Calculated properties

As2 Ga2 Mg1 S4 in P-3m1 by optB86b-vdW => calculated band gap 0.9 eV
Ba1 Be1 La2 O5 in I4/mcm by HSE06 => calculated band gap 5.1 eV
hexagonal Y2O2S in P-3m1 by DD-r2SCANH with spin-orbit coupling => calculated band gap 4.8 eV; vs observed: band gap 4.8 eV
NaBaH3 in Pm-3m by r2SCAN => calculated band gap 2.7 eV
ordered Hg0.8Cd0.2Se in I-4m2 by r2SCAN+rVV10 => calculated band gap 0.0 eV
Hg1 O1 Ti3 in Pm-3m by r2SCAN => calculated band gap 0.0 eV
D03 Cu3Sn by r2SCAN => calculated band gap 0.0 eV; vs observed: Cu3Sn (phase not stated): band gap 0 eV (a metal, no gap)
Al1 F6 K1 Li2 in Imm2 by r2SCAN+rVV10 => calculated band gap 7.9 eV
As2 O6 Sr1 in P-31m by HSE06 => calculated band gap 5.7 eV
Ag2 K1 P1 in I4/mmm by HSE06 => calculated band gap 0.8 eV
Ca3 Pb1 Se4 in I4/mmm by an optimally tuned hybrid with spin-orbit coupling => calculated band gap 1.3 eV
Ba3 Cl1 In1 Se4 in I4/mcm by HSE06 => calculated band gap 3.3 eV
HgBr in I4/mmm by HSE06 => calculated band gap 2.7 eV
cadmium metagermanate ilmenite in R-3 by HSE06 => calculated band gap 3.4 eV
Ag1 Br5 La2 S1 in Pm by DD-r2SCANH with spin-orbit coupling => calculated band gap 4.5 eV
Ba1 Ce1 N2 in P6_3/mmc by HSE06 => calculated band gap 1.5 eV
Be2PdS3 in P-4m2 by r2SCAN => calculated band gap 0.9 eV
LiPdIn2 in Fm-3m by r2SCAN => calculated band gap 0.0 eV
PbHB2O4F in P1 by HSE06 => calculated band gap 5.6 eV
P2 S3 Zn1 in P-1 by HSE06 => calculated band gap 1.5 eV
Ag2 Cu1 S4 Sb1 in Pmn2_1 by HSE06 => calculated band gap 0.8 eV
Br3 Li2 Na1 in Cmc2_1 by HSE06 => calculated band gap 5.7 eV
As4 Ca1 La2 Th1 in P4/mmm by r2SCAN => calculated band gap 0.0 eV
Ge1 P4 Sr4 in P-43n by HSE06 => calculated band gap 1.7 eV
Al1 Bi1 O6 Sr2 in R-3 by HSE06 => calculated band gap 2.1 eV
Na1 P1 S4 Zn1 in I-4 by r2SCAN+rVV10 => calculated band gap 3.4 eV
ZnS2O4 in C2/c by HSE06 => calculated band gap 2.9 eV
As2 O6 Ru1 in P-31m by DD-r2SCANH with spin-orbit coupling => calculated band gap 2.0 eV
Hg2SbF7 in P2/m by r2SCAN+D4 => calculated band gap 2.2 eV
Ge1 In1 Te3 in R-3 by HSE06 => calculated band gap 1.1 eV
magnesium diselenite (MgSe2O5) in Pbcn by HSE06 => calculated band gap 4.4 eV
CsTaO3 in R3m by r2SCAN => calculated band gap 3.7 eV